Calculations on a (010)-oriented surface of orthorhombic cesium lead bromide (space group Pnma) (9.3 Å film) with PW91 yield an E_vac − E_CBM of 2.8 eV. With MS2, we obtain for a freestanding sheet of 1T-platinum diselenide (space group P-3m1) (2 layers) an E_vac − E_CBM of 4.6 eV. Calculations on a (11-20)-oriented surface of MgSSeZn (space group P3m1) (4.1 Å film) with PBE yield an E_vac − E_CBM of 3.2 eV. With HSE06@PBE, we obtain for a sheet of WMoSe4 (space group Cc) (1 layer) an E_vac − E_CBM of 3.2 eV. Calculations on a (100) slab of zirconium dioxide (about 8 Å thick, with Se for the outermost O) with r2SCAN+rVV10 (remark: doubtful: the cells may differ in a second way, such as a distortion that only some of them made, so their differences needn't come from the stated change) yield an E_vac − E_CBM of 4.6 eV. With HSE06, we obtain for a (110) film of AlP (about 8 Å thick, with As for the outermost P) an E_vac − E_CBM of 4.1 eV. With r2SCAN, we obtain for a (010)-oriented surface of AlAsGa2Sb2 (space group Imm2) (8.6 Å film) an E_vac − E_CBM of 3.9 eV. Calculations on a (100)-oriented surface of CaNa5P3Sr (space group I-4m2) (9.9 Å film) with PBE yield an E_vac − E_CBM of 2.3 eV. With LDA+U, we obtain for a (110)-oriented surface of zinc selenide (8.1 Å film) an E_vac − E_CBM of 4.2 eV. Measurements on it find an electron affinity of 4.12 eV ((110) face, photoemission ionisation energy minus band gap). With PBE+D3(BJ), we obtain for a (010)-oriented surface of Al3AsSb2 (space group Imm2) (12.7 Å film) an E_vac − E_CBM of 4.2 eV. With LDA, we obtain for a (100)-oriented surface of C3Ge2Si5 (space group C2) (15.3 Å film) an E_vac − E_CBM of 4.4 eV. With LDA, we obtain for a freestanding sheet of beta-gallium selenide (space group P6_3/mmc) (1 layer) an E_vac − E_CBM of 4.2 eV. When GaSe (phase not stated) is measured, the electron affinity is 3.35 eV. With HSE06, we obtain for a freestanding sheet of BiSbSeTe2 (space group R3m) (2 layers) (remark: doubtful) an E_vac − E_CBM of 4.5 eV. Calculations on a freestanding sheet of hexagonal gallium telluride (3 layers) with PBE+D3+SOC yield an E_vac − E_CBM of 4.2 eV. Calculations on a (001)-oriented surface of BC8 carbon (6.7 Å film, hydrogen-capped) with PBEsol yield an E_vac − E_CBM of 1.0 eV. With LDA, we obtain for a sheet of brucite H2MgO2 (space group P-3m1) (1 layer) an E_vac − E_CBM of 0.8 eV. Calculations on the (11-20) surface of CdZnSeTe (space group R3m) (6.5 Å film) with HSE06@PBE yield an E_vac − E_CBM of 3.7 eV. With r2SCAN, we obtain for a (11-20)-oriented surface of CuPt-type In0.5Ga0.5As (4.2 Å film) an E_vac − E_CBM of 3.5 eV. Calculations on a freestanding sheet of zirconium triselenide (space group P2_1/m) (2 layers) with rev-vdW-DF2 yield an E_vac − E_CBM of 5.3 eV. Calculations on the (010) surface of InGaAlP3 (space group Cm) (5.9 Å film) with HSE06@PBE yield an E_vac − E_CBM of 4.6 eV. Calculations on a freestanding sheet of Cu2S2Se2W (space group Cmm2) (1 layer) with optB88-vdW (remark: doubtful) yield an E_vac − E_CBM of 4.2 eV. Calculations on the (010) surface of PbCd4S5 (space group C2/m) (3.9 Å film) with PBEsol yield an E_vac − E_CBM of 3.7 eV. Calculations on a (11-20)-oriented surface of Pb4Se3SnTe2 (space group R3m) (8.9 Å film) with PBE yield an E_vac − E_CBM of 3.7 eV. Calculations on a (010)-oriented surface of AlAs2Ga3P2 (space group Cm) (3.9 Å film) with PBEsol yield an E_vac − E_CBM of 3.8 eV. With PBEsol, we obtain for a (10-10)-oriented surface of 6H-zinc sulphide (4.4 Å film) an E_vac − E_CBM of 4.2 eV. In experiments on ZnS (zincblende, F-43m), the electron affinity is 3.9 eV. Calculations on a (100)-oriented surface of ordered InSb0.5As0.5 (space group P-4m2) (20.4 Å film) with r2SCAN+D3(BJ) yield an E_vac − E_CBM of 4.4 eV. Calculations on a (11-20)-oriented surface of ordered In0.5Ga0.5N (space group P3m1) (10.1 Å film) with LDA yield an E_vac − E_CBM of 5.0 eV. With PBE0@PBE, we obtain for the (001) surface of Al4GeO8 (space group C2/m) (22.7 Å film) an E_vac − E_CBM of 3.7 eV. With LDA, we obtain for a (11-20)-oriented surface of ordered Mg0.5Zn0.5O (space group P3m1) (8.2 Å film) an E_vac − E_CBM of 4.1 eV. Calculations on the (11-20) surface of GaAlO3 (space group R3c) (7.3 Å film) with PBE+D3(BJ) yield an E_vac − E_CBM of 4.8 eV. Calculations on a (11-20)-oriented surface of C2K2Pt (space group P-3m1) (7.6 Å film) with HSE06@PBE yield an E_vac − E_CBM of 2.2 eV. With r2SCAN+D3(BJ), we obtain for a freestanding sheet of tin dioxide (space group P-3m1) (3 layers) an E_vac − E_CBM of 6.1 eV. Experimentally, SnO2 (P42/mnm) has an electron affinity of 4.8 eV.